LDA gives BaO$_2$ (space group Immm) a volume of 17.1 Å³/atom. Measurements on BaO2 (I4/mmm) find a volume of 16.33 Å³/atom (diffraction).
PBEsol gives RbAlSi (space group P-6m2) a volume of 29.7 Å³/atom.
r2SCAN predicts that LaYCu$_2$Se$_4$ (space group P-3m1) has a volume of 31.3 Å³/atom.
r²SCAN+rVV10 predicts that PbTi$_2$O$_5$ (space group C2) has a volume of 12.2 Å³/atom.
PET-MAD-S 1.6 (machine-learned potential) gives CdSnZn$_2$Te$_4$ (space group C2/m) a volume of 26.6 Å³/atom.
PET-OMAD-S (machine-learned potential) predicts that B2 RuSi (-1.2% [111] uniaxial strain) has a volume of 12.3 Å³/atom.
r2SCAN gives CsPb2F5 (space group I4/mmm) (+1.6% uniaxial strain along [100]) a volume of 19.5 Å³/atom.
r²SCAN+rVV10 predicts that GaN has a volume of 11.3 Å³/atom. In the lab, GaN (P63mc) shows a volume of 11.52 Å³/atom (diffraction).
HSE06 predicts that Fe$_4$Al$_3$ (space group I4/mmm) has a volume of 13.3 Å³/atom.
r2SCAN gives KCa4Sb3 (space group P4/mmm) a volume of 40.4 Å³/atom.
PBEsol gives In$_5$AlAs$_2$Sb$_4$ (space group P3m1) a volume of 31.5 Å³/atom.
HSE06 gives V2MoRuN2 (space group C2) a volume of 10.8 Å³/atom.
r2SCAN predicts that InSi3C3N (space group Pm) has a volume of 11.4 Å³/atom.
SevenNet-0+D3(BJ) (machine-learned potential) predicts that Al$_2$SnSi$_3$O$_{11}$ (space group P1) has a volume of 13.6 Å³/atom.
PET-OMat-S+D3(BJ) (machine-learned potential) gives CaCdZnTe$_2$Se (space group C2) a volume of 32.5 Å³/atom.
PBEsol gives CdGaSbSe (space group R3m) a volume of 28.4 Å³/atom.
PBEsol gives MgCu2HfTe4 (space group I-42m) a volume of 29.1 Å³/atom.
PBEsol predicts that B1 TiC (+1% [110] uniaxial strain) has a volume of 10.0 Å³/atom. In experiments on unstrained TiC (Fm-3m), the volume is 10.13 Å³/atom (diffraction).
HSE06 gives NbCo$_2$ (space group Fd-3m) a volume of 12.3 Å³/atom. When it is measured, the volume is 12.95 Å³/atom (diffraction).
r2SCAN predicts that InAlP2 (space group P3m1) (at 1 GPa) has a volume of 22.7 Å³/atom.
MS-PBEl predicts that trigonal Cs$_3$Bi$_2$Cl$_9$ has a volume of 38.8 Å³/atom.
LDA predicts that GaAl$_2$As$_3$ (space group P3m1) ((11-20)-plane biaxial strain: +1.6%) has a volume of 22.9 Å³/atom.
HSE06 predicts that Pb$_3$SnO (space group Pm-3m) has a volume of 25.5 Å³/atom.
B1WC gives HgIn$_2$Se$_4$ (space group P-42m) a volume of 28.1 Å³/atom. When HgIn2Se4 (I-4) is measured, the volume is 28.00 Å³/atom (diffraction).
r2SCAN gives Mn$_5$Fe$_3$ (space group R32) (remark: doubtful) a volume of 13.0 Å³/atom.
PBEsol gives NaCl-type InTe a volume of 29.2 Å³/atom. Experiment gives it a volume of 29.22 Å³/atom (diffraction).
HSE06 gives Hf$_2$WPd (space group P4/mmm) (+1.5% [110] uniaxial strain) a volume of 18.4 Å³/atom.
PET-OMAD-S (machine-learned potential) predicts that Y4Lu2WO12 (space group P-1) has a volume of 13.2 Å³/atom.
r2SCAN gives Ni2GaAl (space group Fm-3m) a volume of 11.8 Å³/atom.
HSE06 gives LaYRu$_2$Si$_2$ (space group P4mm) a volume of 20.3 Å³/atom.
PBEsol gives CaZr$_2$Ir$_2$ (space group I4/mmm) a volume of 21.9 Å³/atom.
HSE06 gives MgCu$_2$SiS$_2$Se$_2$ (space group Fmm2) a volume of 20.4 Å³/atom.